Simulation summary

[r2SCAN meta-GGA] (10-1)-oriented C3Nb2Ta surface (C2/m): surface energy σ = 1.61 J m⁻²
[isotropic Eliashberg theory in r²SCAN] C2Nb2Ti (C2/c): Tc (isotropic Migdal–Eliashberg) = 5.5 K
[r²SCAN+U+rVV10] CuO2Rb (Cmcm): modulus of rigidity = 16 GPa, modulus of elasticity = 43 GPa
[r2SCAN meta-GGA] Y3Cu2Ga7 (Cmmm): bulk modulus B = 88 GPa
[r2SCAN meta-GGA] magnesium tin nitride (Pna21): volume = 13.9 A^3/atom
[r2SCAN meta-GGA] Na2Sn (Cmcm): mass per unit volume = 3.43 g/cm^3, E_hull (compound itself excluded from the hull) = 31 meV atom⁻¹, atomization energy per atom = 2.02 eV per atom, total density of states (TDOS) at EF = 0.31 per eV per atom [expt.: Na2Sn (phase not stated): density = 3.111 g/cm³ (298 K)]
[r2SCAN meta-GGA] Mg3Ru2 (P4132): vF (rms) = 2.74 10⁵ m/s, a-axis plasma frequency = 2.13 eV, plasma energy along the b direction = 2.13 eV, unscreened plasma frequency along c = 2.13 eV
[Boltzmann equation in r²SCAN] EuFMnSb (P4/nmm): relative coherence contribution to the lattice thermal conductivity at room temperature (r2SCAN) = 2.24 %, r2SCAN average phonon linewidth-to-frequency ratio at room temperature = 1.5 %
[r2SCAN meta-GGA] CdMg2O3 (P-3m1): mass per unit volume = 5.49 g/cm^3, E_hull (compound itself excluded from the hull) = 53 meV atom⁻¹, atomization energy per atom = 4.52 eV per atom
[G0W0 from r²SCAN] BiClO2Pb (Cmcm): calculated direct–fundamental quasiparticle gap difference (G₀W₀, electron–hole interaction neglected) = 0.02 eV
[an independent-particle absorption spectrum (r²SCAN, shifted to HSE06's gap)] cadmium tin phosphide chalcopyrite: calculated absorption onset relative to the band gap = 0.13 eV, optical birefringence at 589 nm = 0.038, refractive index at 589 nm = 3.70 [expt.: refractive index = 3.1 (chalcopyrite, at 1600 nm)]
[r²SCAN, Reuss's bound at 300 K] Mo3Si4 (I4/mmm): r2SCAN Reuss-averaged bulk modulus at room temperature = 218.4 GPa
[r2SCAN meta-GGA] InPd8Te2 (C2/m): Drude plasma frequency calculated with r2SCAN = 3.93 eV, ρ(300 K) for 8 nm × 8 nm wire from r2SCAN = 23.4 micro-ohm cm, Ziman resistivity ρe-ph at T = 77 K (r²SCAN) = 4.21 micro-ohm cm, electron momentum relaxation time at room temperature (Drude model) = 15.42 fs, phonon-limited temperature coefficient of resistivity α (r2SCAN, 300 K) = 0.346 % per K, resistivity anisotropy ρ_max/ρ_min (r2SCAN) = 3.83
[Boltzmann equation in the hybrid HSE06] β-yttrium pyrosilicate (C2/m): ratio of coherences' conductivity κC to total lattice thermal conductivity at room temperature (Boltzmann equation, HSE06) = 3.00 %, κL,max/κL,min at room temperature (HSE06, BTE) = 1.57, lattice thermal conductivity along the least conductive direction at room temperature (BTE, HSE06) = 7.36 W m-1 K-1, mean relative phonon linewidth at room temperature (BTE, HSE06) = 1.60 %, κl,avg (HSE06, T = 300 K) = 9.36 W m-1 K-1 [expt.: thermal conductivity = 6.3 W/(m K) (polycrystal, 295 K, steady-state thermoreflectance)]
[r2SCAN meta-GGA] scandium sesquisulfide (Fddd): mass per unit volume = 2.89 g/cm^3, E_hull (compound itself excluded from the hull) = -126 meV atom⁻¹, atomization energy per atom = 5.58 eV per atom [expt.: density = 2.91 g/cm³ (orthorhombic, 298 K), cohesive energy = 5.71 eV per atom (heats of formation)]
[r2SCAN meta-GGA] dicalcium hexaborate (P21/c): bulk modulus B = 99 GPa
[phonons at Γ and the response to a field (r²SCAN+rVV10)] zinc-blende magnesium telluride: zero-frequency dielectric constant ε(0) given to AMSET = 7.2, effective energy of the polar optical phonons = 36 meV
[HSE06 hybrid DFT] SrCuScS3 (Cmcm): phonon thermal conductivity along a at room temperature from the BTE with HSE06 force constants = 3.86 W m-1 K-1, phononic thermal conductivity κph parallel to the crystallographic b axis at room temperature from the BTE at the HSE06 level = 1.80 W m-1 K-1, lattice thermal conductivity along the c axis at room temperature (BTE, HSE06) = 1.89 W m-1 K-1, phonon MFP at 50% of cumulative κL at room temperature from the HSE06 Boltzmann transport equation = 12.4 nm, directionally averaged lattice thermal conductivity κL of the isotopically pure crystal at room temperature from the HSE06 phonon BTE = 2.53 W m-1 K-1, fraction of the scattering of heat-carrying phonons arising from four-phonon (4ph) processes in an HSE06 Boltzmann transport calculation at room temperature = 12.4 %
[r²SCAN+rVV10] AgAsGe (C2): volume = 21.4 A^3/atom
[r²SCAN+rVV10] (01-12)-oriented NdO6Pa2 surface (P-3m1): surface energy σ = 1.41 J m⁻²
[r2SCAN meta-GGA] (100)-oriented CoSi3Tb surface (I4mm), spin polarization neglected: electron work function = 4.17 eV
[r2SCAN meta-GGA] CaCu2O2 (I41/amd): volume = 13.1 A^3/atom
[HSE06 hybrid DFT] silver pyrosilicate (P2/c): calculated bandgap = 1.60 eV
[r2SCAN meta-GGA] GaMnS7Sm3 (P63) (remark: 4f moments left out): maximum on-site magnetic moment = 4.21 μB, magnetisation μ0M = 0.00 T, lowest energy among non-FM spin configurations, referenced to FM = -91 meV per magnetic atom